YRu3Si2 (yttrium ruthenium silicide) [P6/mmm, no. 191], biaxial ε∥ = -2%, (0001) plane | PET-OMAD-S (machine-learned potential) | volume: 15.4 Å³ per atom
TaW4C5 (tantalum tungsten carbide) [P-6m2, no. 187] | DFT-PBEsol | volume: 10.5 Å³ per atom
HCoSe2 [Cmcm] | PET-OMat-S (machine-learned potential) | volume: 16.8 Å³ per atom
skutterudite EuP12Ru4 | DFT (LDA) | volume: 14.9 Å³ per atom
MgCrO4 [Cmcm], +2% uniaxial strain along [001] | PET-OMAD-S (machine-learned potential) | volume: 12.3 Å³ per atom; vs expt.: unstrained MgCrO4 (Cmcm): volume 11.78 Å³/atom (diffraction)
LuNi5 intermetallic [P6/mmm, no. 191], +1% [1-100] uniaxial strain | DFT-PBE | volume: 13.4 Å³ per atom; vs expt.: unstrained LuNi5 (P6/mmm): volume 13.39 Å³/atom (diffraction)
body-centered cubic W, biaxial ε∥ = -3%, (001) plane | GFN1-xTB (tight binding) | volume: 16.6 Å³ per atom; vs expt.: unstrained W (Im-3m): volume 15.85 Å³/atom (298 K, diffraction)
HfWO5 [I4mm], at 4 GPa | DFT (r2SCAN) | volume: 18.6 Å³ per atom
Au2Ca3HgSr3Zn [Amm2, no. 38], biaxial ε∥ = -2.4%, (001) plane | PET-OMAD-S (machine-learned potential) | volume: 29.3 Å³ per atom
SnGeSi2O8 [Pm], +2% biaxial strain in the (001) plane | MACE-MPA-0 (machine-learned potential) | volume: 9.7 Å³ per atom
Ge2O8SiZr [C2, no. 5] | DFT-PBEsol | volume: 16.9 Å³ per atom
ZrAl3-type Pd3Tl [I4/mmm, no. 139] | PET-OMat-S (machine-learned potential) | volume: 17.0 Å³ per atom